GaAuCe (Imm2); r2SCAN; atomic volume 22 Å^3/atom
Tl2Hg2CdTe4 (Cc); PBEsol; atomic volume 31 Å^3/atom
CsTaAs$_{2}$O$_{8}$ (C2/m); r2SCAN; atomic volume 18 Å^3/atom
IrNi$_{2}$Hf$_{3}$H$_{3}$ (C2/c); r2SCAN; atomic volume 12 Å^3/atom
cubic double perovskite WZnBa$_{2}$O$_{6}$; PBE; atomic volume 14 Å^3/atom [measured: volume = 13.37 Å³/atom (diffraction)]
FeWSi (Pnma); r2SCAN; atomic volume 12 Å^3/atom
Fe$_{5}$Cu$_{3}$O$_{9}$ (P31m); r2SCAN; atomic volume 11 Å^3/atom
FeBaIO$_{6}$ (P312); r2SCAN; atomic volume 15 Å^3/atom
Ag$_{2}$Lu (I4/mmm); r2SCAN; atomic volume 20 Å^3/atom
WLaN$_{3}$ (R3c); PBE; atomic volume 13 Å^3/atom
AgGaI4 (Pmn21); r2SCAN+rVV10; atomic volume 38 Å^3/atom
GaKSe$_{2}$ (I-42d); r2SCAN+rVV10; atomic volume 28 Å^3/atom